## rhombohedral MoLu6O12
HSE06 results
theoretical direct band gap: 3.469 eV

## PdPt5 [C2/m]
PBEsol results
average of the 12 shortest interatomic distances from the Pd site: 2.761 Å

## GaTa2 [I4/mmm]
PET-OMat-S (machine-learned potential) results
bulk modulus: 171 GPa

## C8H5ClN4 [P-1], P = 1.5 GPa
r2SCAN+D3(BJ)-ATM results
m_e*: 1.52 m_e

## V2GeO6 [C2/m], NM calculation
PBEsol results
average volume per atom: 10.0 Å3/atom

## Tl2GaFe3 [P4/mmm]
LDA results
average volume per atom: 14.7 Å3/atom

## Ga5N2PAs2 [Imm2]
r2SCAN results
formation energy: -0.32 eV/atom

## Ni3Co3Ge2Si4 [Pm], P = 16 GPa
r2SCAN results
remark: doubtful: the average over energy may be far from the value at the Fermi level itself, and can even change the other way
D(E) averaged from about 0.4 eV below to about 0.4 eV above E_F: 0.431 states/eV per atom

## Sn6Cu3Ag2Pd [P3m1]
AM05 results
reflectance at 589 nm: 78.83 %
RI at 589 nm: 1.871
extinction coefficient κ (λ = 589 nm): 5.207
RI at 193 nm: 0.827
extinction coefficient κ (λ = 193 nm): 1.912

## AlGa2P3 [Cm], under biaxial strain of +2% in the (010) plane
PBEsol results
average volume per atom: 20.8 Å3/atom

## CsErCdTe3 [Cmcm], +0.75% uniaxial strain along [001]
PBEsol results
lattice parameter along the a axis: 4.394 Å
unit-cell parameter b: 16.93 Å
c-axis lattice parameter: 11.66 Å
D_calc: 6.089 g/cc
⟨d_NN⟩: 3.011 Å
shortest center-to-vertex distance in the Cd coordination polyhedron: 2.779 Å
lab value: CsErCdTe3 (Cmcm): a = 4.463, b = 16.812, c = 11.706 Å (293 K, diffraction, on the paper's own axes); unstrained CsErCdTe3 (orthorhombic, Cmcm): density = 6.016 g/cm³ (X-ray density)

## Hf5C4As [Immm]
HISS results
average volume per atom: 13.8 Å3/atom